First-principles data

| compound | space group | system | theory | remark | volume per atom [A^3/atom] | experiment |
|---|---|---|---|---|---|---|
| Ge4SSe2Te | No. 6 | +3% axial strain in the [001] direction | rev-vdW-DF2 | - | 24.6 | - |
| Bi4SSeTe4 | No. 12 | pressure: 4 GPa | PET-MAD-S 1.6+D3(BJ) (machine-learned potential) | - | 29.2 | - |
| lead silicide Pb3Si | No. 160 | - | PBE | - | 37.2 | - |
| Sn3Ge3Si4 | No. 44 | - | PET-OMat-S (machine-learned potential) | - | 25.7 | - |
| hcp yttrium | No. 194 | - | PET-OMat-S (machine-learned potential) | - | 32.9 | volume = 33.01 Å³/atom (diffraction) |
| hexagonal gadolinium oxide | - | - | CHGNet 0.3.0 (machine-learned potential) | - | 14.5 | Gd2O3 (Ia-3): volume = 15.70 Å³/atom (diffraction) |
| rhenium molybdenum oxide ReMoO6 | No. 25 | -4.5% axial strain in the [010] direction | PBEsol | - | 13.2 | - |
| zirconium titanium nitride ZrTi3N4 | No. 166 | biaxially strained by +1.5% in the (0001) plane | PBE | - | 10.4 | - |
| Li2BaMgP2O8 | No. 147 | - | SevenNet-0 (machine-learned potential) | - | 11.6 | - |
| beryllium sulfate (BeSO4) | No. 216 | - | MACE-MPA-0 (machine-learned potential) | - | 15.0 | BeSO4 (I-4): volume = 11.59 Å³/atom (diffraction) |
| molybdenum trioxide (MoO3) | No. 63 | - | LDA | - | 11.8 | MoO3 (Pnma): volume = 12.69 Å³/atom (diffraction) |
| ScZr2TaO8 | I-4 | - | PBE | - | 11.4 | - |
| Fe2MnNi9 intermetallic | No. 65 | - | PBEsol | - | 10.7 | - |
| magnesium metasilicate (MgSiO3) | No. 8 | - | PBEsol | doubtful | 9.9 | MgSiO3 (Pbca): volume = 10.39 Å³/atom (diffraction) |
| tantalum lead selenide TaPbSe2 | No. 187 | -1% axial strain in the [11-20] direction | r2SCAN | - | 24.3 | unstrained TaPbSe2 (P-6m2): volume = 23.96 Å³/atom (diffraction) |
| MgZn3S4 | R-3m | - | PBE | - | 16.9 | - |
| titanium vanadium oxide Ti3VO8 | No. 12 | biaxially strained by -1.5% in the (100) plane | MACE-MPA-0 (machine-learned potential) | - | 10.5 | - |
| zinc-blende mercury selenide | No. 216 | - | r2SCAN | - | 29.7 | volume = 28.07 Å³/atom (diffraction) |
| InAlPAs | No. 160 | biaxially strained by -2% in the (10-10) plane | PBEsol | - | 23.5 | - |
| RbCs4I3Br2 | No. 123 | - | PBE | - | 46.2 | - |
| hafnium vanadium nitride HfVN2 | No. 187 | - | rSCAN | - | 10.0 | - |
| gallium aluminum phosphide Ga2Al3P5 | No. 119 | pressure: 6 GPa | PET-MAD-S 1.6 (machine-learned potential) | - | 19.1 | - |
| Si7C3 | No. 160 | biaxially strained by -1.5% in the (0001) plane | PBE | - | 13.2 | - |
| platinum cobalt nickel silicide PtCoNiSi6 | No. 44 | - | MACE-MPA-0 (machine-learned potential) | - | 14.2 | - |